DFT results

Task: estimate the AM05 result for the (110) surface of Au in Im-3m (11.7 Å film).
Answer: work function 5.24 eV
When Au (fcc, Fm-3m) is measured, the work function is 5.37 eV ((110) face).

Q: What does DFT (PBE) give for a (10-10)-oriented ZrHf2C3 surface in #164 (8.6 Å film)?
A: The work function is 3.88 eV.

Task: estimate the DFT-LDA result for a (110)-oriented anatase-type iridium oxide surface (6.8 Å film).
Answer: work function 5.92 eV

Q: What does DFT (PBEsol) give for the (11-20) surface of WC-type MoN in P-6m2 (8.6 Å film)?
A: The work function is 4.42 eV.
Experimentally, MoN (phase not stated) has a work function of 5.33 eV (capacitor top electrode material).

Q: What does DFT (PBEsol) give for a (11-20)-oriented Ni2CoSi6 surface in #164 (7.6 Å film)?
A: The work function is 4.95 eV.

Task: estimate the DFT (PBEsol) result for a (010)-oriented Ti3HfN4 surface in #12 (7.6 Å film).
Answer: work function 3.16 eV

Q: What does r2SCAN+D3(BJ) give for a two-dimensional crystal of 1T-vanadium disulfide (4 layers)?
A: The work function is 5.61 eV.

Q: What does DFT (PBEsol) give for a (010)-oriented NiCoGeSi surface in #31 (10.5 Å film)?
A: The work function is 4.79 eV.

Task: estimate the DFT (r2SCAN) result for the (110) surface of Nb4V2C3 in C2/m (9.0 Å film).
Answer: work function 3.10 eV

Q: What does DFT (PBE) give for a neutral tin vacancy (VSn) in a sheet of SnSb2Te4 (28-atom cell)?
A: The work function is 5.04 eV.

Q: What does PW91 give for the (110) surface of rock-salt InSe in Fm-3m (4.2 Å film)?
A: The work function is 4.93 eV.
Experimentally, InSe (R3m) has a work function of 4.5 eV ((001) face, XPS secondary-electron cutoff).

Task: estimate the r2SCAN+rVV10 result for the (110) surface of LiRh2As in Fm-3m (8.3 Å film).
Answer: work function 4.12 eV

Q: What does DFT (r2SCAN) give for a (001)-oriented Ni2GeSi surface in #11 (17.0 Å film)?
A: The work function is 4.59 eV.

Task: estimate the DFT (PBE) result for a film, in (110) orientation, of Ag2Sr (about 8 Å thick, with Al for the outermost Ag).
Answer: work function 3.25 eV

Q: What does DFT (PBEsol) give for a (111)-oriented L12 Pb3Na surface (11.2 Å film)?
A: The work function is 3.47 eV.

Q: What does hybrid DFT (HSE06) give for a film, in (101) orientation, of cupric oxide (about 8 Å thick) (remark: doubtful: this k-mesh is coarse for a metal)?
A: The work function is 5.75 eV.

Task: estimate the DFT-LDA result for a (001)-oriented B1 indium arsenide surface (11.5 Å film).
Answer: work function 4.79 eV
Measurements on InAs (zincblende, F-43m) find a work function of 4.55 eV.

Q: What does DFT (PBEsol) give for a film, in (110) orientation, of aluminum arsenide (about 14 Å thick, with N for the outermost As)?
A: The work function is 4.72 eV.

Q: What does DFT (r2SCAN) give for the (100) surface of PtPdSi in I-4m2 (4.0 Å film)?
A: The work function is 5.18 eV.

Task: estimate the DFT (PBE) result for the (010) surface of PtPdGe2 in P21/m (5.5 Å film).
Answer: work function 4.52 eV

Task: estimate the DFT (r2SCAN) result for a two-dimensional crystal of MoTaSe3S (remark: doubtful).
Answer: work function 5.70 eV

Q: What does SCAN give for a sheet of graphite (C) in P63/mmc (2 layers) (remark: doubtful)?
A: The work function is 4.34 eV.
Experimentally, C (graphene, P63/mmc) has a work function of 4.39 eV (monolayer, threshold X-PEEM).

Q: What does MS2 give for a (001)-oriented fcc zirconium surface (8.9 Å film)?
A: The work function is 3.96 eV.
As measured, Zr (P63/mmc) has a work function of 4.05 eV (thermionic).

Q: What does WC give for the (11-20) surface of IrCu in P-6m2 (5.3 Å film)?
A: The work function is 5.10 eV.

Q: What does DFT-LDA give for a (11-20)-oriented manganese bismuth surface in #194 (4.3 Å film)?
A: The work function is 4.48 eV.

Q: What does WC give for a (110)-oriented L21 AlFeCo2 surface (8.0 Å film)?
A: The work function is 4.65 eV.

Q: What does DFT-LDA give for the (110) surface of Fe2NiNO in I4mm (4.0 Å film)?
A: The work function is 4.71 eV.

Q: What does DFT-LDA give for the (10-10) surface of NiAs-type NiBi in P63/mmc (7.1 Å film)?
A: The work function is 4.55 eV.

Task: estimate the PBE+D3(BJ) result for a two-dimensional crystal of MoWS2Te2 in #6 (2 layers).
Answer: work function 4.77 eV

Task: estimate the DFT (PBE) result for a (001)-oriented V2NbSi6 surface in #21 (12.9 Å film).
Answer: work function 4.22 eV

Q: What does DFT (PBEsol) give for the (110) surface of TiAuCu2 in P4/mmm (8.9 Å film)?
A: The work function is 4.55 eV.

Q: What does DFT (PBE) give for the (111) surface of L12 Ni3Fe in Pm-3m (6.1 Å film)?
A: The work function is 5.00 eV.